Computed values

- As₂TeSeS (Cc): HSE06 calculated band-gap energy 1.14 eV
- vanadium monoxide (Pmmn): HSEsol net spin moment 0.00 μB per atom
- BaIrP (P2₁3): HSE06 calculated band-gap energy 0.00 eV
- AgWOF₅ (C2/c): r2SCAN calculated minimum vertical gap between the valence and conduction bands 2.40 eV
- Y₂AgCuO₄ (P-6m2): r2SCAN+rVV10 volume per atom 15.8 Å3/atom
- ZrAs₂O₅ (C2/c): r2SCAN+rVV10 volume per atom 14.2 Å3/atom
- Sc₂Fe₉Ga₄Si₂ (0001) surface (R-3m): r2SCAN specific surface energy 1.85 J m-2
- Y₂Mg₃As₂N₂ (R-3m): r2SCAN+rVV10 volumetric mass density 4.55 g/cm3, ΔE vs. competing phases 366 meV atom⁻¹, cohesive energy 4.32 eV per atom
- ScTi₂CN₂ (Immm): r2SCAN E_f -1.66 eV per atom
- vanadium dioxide (P2₁/c): r2SCAN+U maximum local moment m_max 0.80 μ_B, magnetization 0.35 T, E(lowest non-FM order) − E(FM) 14 meV per magnetic atom
- magnesium orthotellurate (R3): the RPA on formation and cohesion (on r2SCAN's orbitals) energy of formation from the elements within the RPA -2.41 eV per atom, RPA cohesive energy 4.51 eV per atom
- Sb₄Te₃ (P-3m1): r2SCAN+rVV10 volume per atom 32.2 Å3/atom; vs experiment: Sb4Te3 (R-3m): volume = 31.50 Å³/atom (293 K, diffraction)
- TaRh₃Si (Cmmm): r2SCAN volumetric mass density 12.20 g/cm3, ΔE vs. competing phases 167 meV atom⁻¹, cohesive energy 6.39 eV per atom, D(EF) 0.33 per eV per atom
- NbMoO3BrF4 (P-1): rev-vdW-DF2 net spin moment 0.00 μB per atom
- Be₃SiB₂ (P3₁): r2SCAN net spin moment 0.00 μB per atom
- trivanadium pentoxide (C2/c): r2SCAN+U compression modulus 141 GPa; vs experiment: V3O5 (P2/c): bulk modulus = 269 GPa (single crystal, isothermal, linear PV fit, diamond anvil cell XRD)
- Cu₃In₃Ga₂P₂S₆ (Cm): a photovoltaic cell's simulation (drift-diffusion, with HSE06's gap and AMSET on r2SCAN's bands) power conversion efficiency under 638 nm laser illumination 48.1 %, fill factor (FF) under a 638 nm laser 84 %, short-circuit responsivity under a 638 nm laser 486 mA/W, open-circuit voltage (VOC) at a laser wavelength of 638 nm 1.18 V
- Ba3MoS6 (Pbcn): r2SCAN E_f -1.62 eV per atom
- tetragonal strontium carbide (I4/mmm): r2SCAN net spin moment 0.00 μB per atom
- Li₂CuFeO₄ (P2/c): r2SCAN+U maximum local moment m_max 3.23 μ_B, magnetization 0.00 T, E(lowest non-FM order) − E(FM) -14 meV per magnetic atom
- ScNbF7 (Imma): r2SCAN+rVV10 volume per atom 16.1 Å3/atom
- Ga₂Sn₂O₃ (P2₁/m): r2SCAN+rVV10 volumetric mass density 6.48 g/cm3, ΔE vs. competing phases 202 meV atom⁻¹, cohesive energy 4.41 eV per atom, D(EF) 0.23 per eV per atom
- Y₂Cr₂S₅ (P-1): r2SCAN+rVV10 net spin moment 0.00 μB per atom
- Ta₇Bi (P4/nmm), without spin polarization: r2SCAN+rVV10 calculated band-gap energy 0.00 eV